DFT results

crystal & space group & theory & result & observed \\
\hline
AgCrSe$_2$ & No. 160 & r2SCAN & max. phonon frequency 288 cm⁻¹; maximum ω$_{LO}$(Γ) 287 cm⁻¹; arithmetic mean of the phonon frequencies 147 cm⁻¹; T$_D$ derived from the average phonon frequency 283 K; largest gap in the vibrational density of states (VDOS) 13 cm⁻¹; vibrational energy at 0 K 27.4 meV atom⁻¹ & Debye temperature 172 K (polycrystal, from elastic constants, from pulse-echo speeds of sound at room temperature) \\
AgCuPO$_4$ & No. 82 & r2SCAN & max. phonon frequency 1038 cm⁻¹; arithmetic mean of the phonon frequencies 407 cm⁻¹; T$_D$ derived from the average phonon frequency 780 K; largest gap in the vibrational density of states (VDOS) 322 cm⁻¹; vibrational energy at 0 K 75.6 meV atom⁻¹; c$_V$(298 K) 0.470 J/g·K & - \\
YCuSb$_2$ & No. 129 & r2SCAN & max. phonon frequency 180 cm⁻¹; arithmetic mean of the phonon frequencies 116 cm⁻¹; T$_D$ derived from the average phonon frequency 223 K; largest gap in the vibrational density of states (VDOS) 0 cm⁻¹; vibrational energy at 0 K 21.6 meV atom⁻¹; c$_V$(298 K) 0.245 J/g·K & - \\
vacancy-ordered double perovskite Cs$_2$TeCl$_6$ & - & r²SCAN+rVV10 & max. phonon frequency 291 cm⁻¹; maximum ω$_{LO}$(Γ) 290 cm⁻¹; arithmetic mean of the phonon frequencies 122 cm⁻¹; T$_D$ derived from the average phonon frequency 233 K; largest gap in the vibrational density of states (VDOS) 76 cm⁻¹; vibrational energy at 0 K 22.6 meV atom⁻¹ & - \\
V$_{23}$C$_6$ & No. 225 & r2SCAN & max. phonon frequency 599 cm⁻¹; arithmetic mean of the phonon frequencies 309 cm⁻¹; T$_D$ derived from the average phonon frequency 592 K; largest gap in the vibrational density of states (VDOS) 115 cm⁻¹; vibrational energy at 0 K 57.4 meV atom⁻¹; c$_V$(298 K) 0.476 J/g·K & - \\
chalcopyrite NaPN2 & I-42d & r2SCAN & max. phonon frequency 1202 cm⁻¹; maximum ω$_{LO}$(Γ) 1202 cm⁻¹; arithmetic mean of the phonon frequencies 513 cm⁻¹; T$_D$ derived from the average phonon frequency 984 K; largest gap in the vibrational density of states (VDOS) 160 cm⁻¹; vibrational energy at 0 K 95.4 meV atom⁻¹ & - \\
Sr4PdTi3O12 & P-1 & r2SCAN & max. phonon frequency 827 cm⁻¹; arithmetic mean of the phonon frequencies 322 cm⁻¹; T$_D$ derived from the average phonon frequency 618 K; largest gap in the vibrational density of states (VDOS) 44 cm⁻¹; vibrational energy at 0 K 59.9 meV atom⁻¹; c$_V$(298 K) 0.503 J/g·K & - \\
AmAsO$_4$ & No. 88 & r2SCAN & max. phonon frequency 859 cm⁻¹; maximum ω$_{LO}$(Γ) 858 cm⁻¹; arithmetic mean of the phonon frequencies 375 cm⁻¹; T$_D$ derived from the average phonon frequency 719 K; largest gap in the vibrational density of states (VDOS) 221 cm⁻¹; vibrational energy at 0 K 69.7 meV atom⁻¹ & - \\